We ran r2SCAN+SOC on AlB2-type MnB₂ (remark: not the ground state) and found that its average DOS within approximately ±0.2 eV of the Fermi level is 0.400 states/eV per atom, its largest local magnetic moment (spin contribution) is 2.987 μ_B and its maximum absolute site-resolved orbital moment m_orb is 0.005 μ_B. Measurements on it find an ordered moment of 2.6 μB (powder, for Mn, neutron diffraction).
We ran r2SCAN on NiMn₄Nb₅ (P4/mmm, no. 123) and found that its theoretical density is 8.667 g/cm3, its average nearest-neighbor distance is 2.638 Å, its cell parameter a is 3.056 Å, its c-axis length is 15.24 Å and its ⟨d⟩ from the Ni site to its 14 NNs is 2.829 Å.
We ran PET-OMAD-S+D3(BJ) (machine-learned potential) on Kr (Im-3m, no. 229) (P = 1.5 GPa) and found that its cell volume per atom is 38.6 Å³ per atom.
When Pb₂STe (Pmc2₁, no. 26) is calculated with r2SCAN, the cell volume per atom is 32.9 Å³ per atom.
When WCu₂MgN₄ (I-42m, no. 121) is calculated with BLYP, the calculated E_gap is 0.00 eV.
We ran rVV10 on CO2 (Pnma) (at 2 GPa) (remark: without LO-TO splitting) and found that its highest optical phonon frequency at Γ is 2330 cm^-1. In the lab, CO2 (alpha-CO2 (cubic), Pa-3) shows a highest zone-centre phonon of 2344 cm⁻¹ (film, 65 K, infrared transmission spectroscopy).
We ran PET-OMat-S (machine-learned potential) on AgCoLa₂ (R3m, no. 160) and found that its θD from the mean sound velocity is 169.4 K.
When Ti₄MoN₅ (I4/mmm, no. 139) is calculated with PBEsol, the softest optical mode frequency at q = 0 (negative if unstable) is -113.6 cm^-1.
When half-Heusler BiNiY (ε_biax = -1% in the (001) plane) is calculated with PET-OMat-S+D3(BJ) (machine-learned potential), the cell volume per atom is 21.5 Å³ per atom.
We ran WC on InPt₂Cr (P4/mmm, no. 123) (ε_biax = -2.4% in the (001) plane) and found that its largest local magnetic moment (spin contribution) is 3.679 μ_B.
We ran r2SCAN on Ni₄PdCo₃ (C2/m, no. 12) (ε_biax = -2% in the (100) plane) and found that its magnetization M is 1.08 μ_B/atom.
When WYO₄ (Cmmm, no. 65) is calculated with PBEsol, the cell parameter a is 6.793 Å, the unit cell dimension b is 6.916 Å, the c-axis length is 3.289 Å, the theoretical density is 7.237 g/cm3 and the average nearest-neighbor distance is 1.999 Å.
When Cd₃HgS₄ (R3m, no. 160) (in the HgZn₃S₄ lattice) is calculated with GAM, the orientationally averaged effective hole mass (harmonic average) is 0.369 m₀.
We ran r2SCAN on Ni₂Ce₃B₂N₃ (I4/mmm, no. 139) (ε_biax = +0.5% in the (001) plane) and found that its cell parameter a is 3.581 Å, its c-axis length is 20.13 Å, its theoretical density is 7.736 g/cm3, its average nearest-neighbor distance is 2.015 Å, its distance from nitrogen to the closest atom in its first coordination shell is 1.466 Å and its distance from nitrogen to the furthest atom in its first coordination sphere is 2.564 Å. In experiments on unstrained Ni2Ce3B2N3 (I4/mmm), a = 3.57, c = 20.25 Å (295 K, X-ray powder diffraction).
We ran LDA on Au₆PdCoMn (Cm, no. 8) (remark: doubtful: it includes the strain energy of another functional's geometry) and found that its enthalpy of formation is 0.12 eV atom⁻¹.
When NiPdCo₄ (Amm2, no. 38) is calculated with r2SCAN, the magnetization M is 1.39 μ_B/atom.